Formula  Symmetry  Method  Result  expt.
tetragonal KLaF4  P4/mmm, tetragonal  HSE06  calculated minimum direct energy gap 9.37 eV  -
trigonal Li4BeGeSi2  P3m1, trigonal  r2SCAN  net magnetic moment μ 0.00 Bohr magnetons per atom  -
LaScO3  R3c  HSE06  calculated band gap 5.87 eV  LaScO3 (Pnma): band gap 6.0 eV (onset of optical conductivity)
cubic LiSiSb  F-43m, cubic  r2SCAN, for the best-conducting or the mean polarisation  lowest plasmon energy (best-conducting or mean polarization) 4.70 eV  -
Zn2TeI2  I-4m2  r2SCAN+rVV10  m*_DOS,e 0.22 mₑ; effective electron mass m_n* in the direction of lowest mass 0.21 mₑ; effective electron mass m_n* in the direction of largest mass 0.24 mₑ; energy separation to the next conduction band at the CBM 1.11 eV; m*_DOS,h 2.19 mₑ; minimum eigenvalue of the hole effective-mass tensor 0.66 mₑ  -
tetragonal ScTiN2  I41/amd, tetragonal  PBEsol  density 4.97 g cm⁻³; density of states at the Fermi energy 0.32 per eV per atom  -
tetragonal LuZrSb  I4/mmm, tetragonal  r2SCAN+rVV10  density 8.93 g cm⁻³; formation energy ΔE_cp relative to the most competing phases 11 meV atom⁻¹; cohesive energy 5.32 eV atom⁻¹; density of states at the Fermi energy 0.89 per eV per atom  -
monoclinic MoZn9  C2/m, monoclinic  a learned potential, at 300 K with vibrations, on a structure that the potential relaxed and DFT didn't  vibrationally corrected equilibrium volume at room temperature (machine learning interatomic potential) 14.88 Å^3/atom  -
tetragonal SrCu2As2  I4/mmm, tetragonal  r2SCAN  minimum ħω_p over polarizations 4.67 eV; planar-surface α_s 32 %; −ε_1/ε_2 at 800 nm 3.06; reflectance R at λ = 800 nm 69 %; daylight transmittance at a film thickness of 10 nm 60 %; absolute reflectance anisotropy between polarizations at 800 nm 66 points  -
CaZr2CF4  P-3m1  r2SCAN+rVV10  density 4.80 g cm⁻³; formation energy ΔE_cp relative to the most competing phases 125 meV atom⁻¹; cohesive energy 6.25 eV atom⁻¹; density of states at the Fermi energy 0.17 per eV per atom  -
Cu2HgI4  I-4  r2SCAN+D4  calculated band gap 0.89 eV  Cu2HgI4 (I-42m): band gap 1.96 eV (film, optical measurement)
monoclinic CsBSe2  C2/c, monoclinic  r2SCAN+rVV10  calculated band gap 2.69 eV  -